[HSE06] Mg2Zn2S2TeSe (Pm): ⟨d⟩ from the Zn site to its 4 NNs = 2.483 Å
[DD-r2SCANH] Na3AuTe2 (I4132): calculated minimum direct band gap = 3.590 eV
[HSE06] 2H-GaAs, -1.5% (11-20) biaxial strain: ε_⊥ (normal to the (11-20) plane) = 0.948 %
[PBEsol] BaAg2Ga3 (P6/mmm) (remark: doubtful): N(E) within ~0.2 eV of E_F = 0.394 states/eV per atom
[HSE06] GaCoF6 (R-3), under an applied pressure of 10 GPa: largest on-site spin moment = 3.331 μ_B
[r2SCAN-L] IrNiSi (P4/nmm): ΔE_f = -0.44 eV/atom
[r2SCAN] CdGaBiTe (R3m): N(E) within ~0.2 eV of E_F = 0.030 states/eV per atom
[rSCAN] CdZr3C2 (P6_3/mmc): calculated electronic band gap = 0.00 eV
[SevenNet-0 (machine-learned potential)] BaZrTi2O7 (C2): ΔE_f = -3.17 eV/atom
[r2SCAN] SiGe4 (R-3m), at 3 GPa: orientationally averaged effective hole mass (harmonic average) = 0.102 m_0
[HSE06] TaNb2WC4 (R3m), R3m order with 10% unlike pairs (remark: doubtful: it includes the strain energy of another functional's geometry): relative energy taking the R3m atomic ordering with 20% unlike-species pairs as zero = 5.501 meV/atom
[r2SCAN] MoRuAl (P-6m2): cell volume per atom = 14.6 Å^3/atom
[LDA] YFeC2 (Cc): ΔE_f = -0.41 eV/atom
[HSE06] Sc3GaO (Pm-3m): calculated electronic band gap = 0.00 eV
[PBEsol] RbGeBiI6 (P312): cell volume per atom = 45.9 Å^3/atom
[PBEsol] UNi2Si2 (P4/nmm): bulk modulus B_0 = 178 GPa
[SevenNet-l3i5 (machine-learned potential)] NiCu5Sn2 (Pmm2): bulk modulus B_0 = 117 GPa
[rMS-RPBEl] Cu2Ag7 (P-31m), under an applied pressure of 3 GPa: N(E) within ~0.2 eV of E_F = 0.237 states/eV per atom
[evGW0@r2SCAN] Ga2TeSe (P-3m1): calculated electronic band gap = 1.63 eV; vs experimental value: GaTe0.5Se0.5 (alloy, monoclinic, C2/m): band gap = 1.8 eV (nanostructure, photoluminescence)
[HSE06] Mg8SeTe7 (Pmm2), +1.5% strain applied along the [010] axis: calculated minimum direct band gap = 3.007 eV, orientationally averaged effective hole mass (harmonic average) = 0.468 m_0, E_strained − E_unstrained = 0.869 meV/atom, uniaxial normal stress (compression negative) = 0.567 GPa
[r2SCAN+SOC] HfScZn4 (P63mc): ΔE_f = -0.29 eV/atom
[SCAN] TaNb2Ru8Co (Cm), -1.5% (001) biaxial strain: N(E) within ~0.4 eV of E_F = 1.052 states/eV per atom
[LDA] Ti2Ni (I4/mcm) (remark: doubtful: it includes the strain energy of another functional's geometry): ΔE_f = -0.28 eV/atom; vs experimental value: Ti2Ni (cubic, Fd-3m): formation enthalpy = -80.8 kJ/mol (298 K)
[SevenNet-l3i5 (machine-learned potential)] BaOsF6 (R-3m): ΔE_f = -2.62 eV/atom
[PET-OMat-S (machine-learned potential)] Ti4RuCo4Ni (P4/mmm), +0.75% (001) biaxial strain: cell volume per atom = 13.1 Å^3/atom
[GLLB-SC] In2Si2O7 (Fd-3m), +2% biaxial strain in the (001) plane: electron band mass = 0.33 m_0
[r2SCAN-L] tetragonal SrSi2: N(E) within ~0.2 eV of E_F = 0.301 states/eV per atom
[PET-MAD-S 1.6 (machine-learned potential)] Cd2Hg4S3Se3 (Cm) (remark: without LO-TO splitting): ω_max(Γ) = 274 1/cm
[PET-MAD-S 1.6 (machine-learned potential)] Cu2Ge2PBi3 (C2): bulk modulus B_0 = 55 GPa
[PET-OMat-S (machine-learned potential)] Nb2TaMoSe8 (Pmm2) (remark: doubtful: it includes the strain energy of another functional's geometry): ΔE_f = -0.78 eV/atom
[MACE-MPA-0 (machine-learned potential)] Ru2Al2Co (R3m): bulk modulus B_0 = 175 GPa
[r2SCAN] V2RuNi3 (P4/mmm): cell volume per atom = 11.8 Å^3/atom